Computed values

1. SrAlGeH (#156): RPBE ΔH_f -0.45 eV per atom
2. HfSiC₂ (#156), -3% biaxial strain in the (0001) plane: HSE06@PBE calculated minimum vertical band gap 1.614 eV
3. L12 MnPt3 (Pm-3m): r²SCAN+rVV10 net magnetization 1.15 μB per atom [expt.: saturation moment per atom 1.03 μB (Cu3Au type, 77 K)]
4. SnHgSeTe (Pm), +1.6% biaxial strain in the (100) plane: rVV10 V/N 29.9 Å3/atom
5. GeSSe, sheet: PBE+SOC calculated E_g 0.00 eV
6. Al2NP (R3m), -0.8% uniaxial strain along [1-100]: hybrid DFT (HSE06) calculated E_g 0.21 eV
7. VSi (#65): DFT (PBEsol) density 5.202 g/cm3, avg. NN distance r_NN 2.463 angstrom, a-axis lattice constant 3.235 angstrom, lattice constant b 4.199 angstrom, unit-cell parameter c 3.715 angstrom, ⟨d⟩ from the V site to its 12 NNs 2.639 angstrom
8. Nb5P6 (P63/mcm): DFT (PBE) near-Fermi-level density of states (DOS, window half-width ≈ 0.4 eV) 0.452 states/eV per atom
9. Ba₂SnTiO₆ (#123), -1% biaxial strain in the (110) plane: DFT (PBEsol) energy relative to the unstrained structure 3.170 meV atom⁻¹, mean in-plane stress (negative in compression) -3.592 GPa
10. Mg₁₇La₂Mn₄ (#8): DFT (PBE) largest local spin magnetic moment μ_spin 3.290 Bohr magnetons
11. Al2AsSb (P-4m2): DFT (PBEsol) electron band mass 0.13 m_0
12. LuRuB (#189), +2% biaxial strain in the (0001) plane: DFT (PBEsol) V/N 14.0 Å3/atom
13. AuPdIn (#194), on the lattice of AuCuIn: DFT (PBEsol) avg. NN distance r_NN 2.673 angstrom, ⟨d⟩ from the Pd site to its 11 NNs 2.838 angstrom
14. VPt₂Se₆ (#12): PBE+D3(BJ) calculated E_g 0.00 eV
15. AlNbC2 (P-6m2): MACE-MPA-0 (machine-learned potential) bulk modulus B_0 185 GPa
16. CuAsF₄ (#65), at 12 GPa: DFT (PBEsol) a-axis lattice constant 6.429 angstrom, lattice constant b 6.405 angstrom, unit-cell parameter c 3.439 angstrom, density 5.029 g/cm3, avg. NN distance r_NN 1.963 angstrom, ⟨d⟩ from the As site to its 6 NNs 2.068 angstrom
17. BaTiO3 (Amm2): DFT (LDA) first-shell O bond distance (max.) 2.093 angstrom
18. Nb₅N₆ (#193), -1% biaxial strain in the (11-20) plane: PET-MAD-S 1.6 (machine-learned potential) V/N 11.0 Å3/atom [expt.: unstrained Nb5N6 (P63/mcm): volume 11.02 Å³/atom (diffraction)]
19. RhCu₃ (#67), at 4 GPa: DFT (PBEsol) near-Fermi-level density of states (DOS, window half-width ≈ 0.2 eV) 0.705 states/eV per atom
20. La₂HfN₂O₂ (#187): MACE-MPA-0 (machine-learned potential) V/N 16.4 Å3/atom
21. PtZnSe₂ (#12): revPBE calculated E_g 0.26 eV
22. PdIr₂GeSi₂ (#99), at 4 GPa: rVV10 near-Fermi-level density of states (DOS, window half-width ≈ 0.4 eV) 0.486 states/eV per atom
23. Ga₃As₂N, two-dimensional crystal, on the lattice of Ga3P2N: DFT (PBEsol) avg. NN distance r_NN 1.955 angstrom, separation of the outermost nuclei along the surface normal 0.000 angstrom, ⟨d⟩ from the As site to its 3 NNs 2.263 angstrom
24. ZrTiPtSe₆ (#146): rev-vdW-DF2 (remark: doubtful: the gap is so narrow that the bands may be inverted) electron band mass 1.02 m_0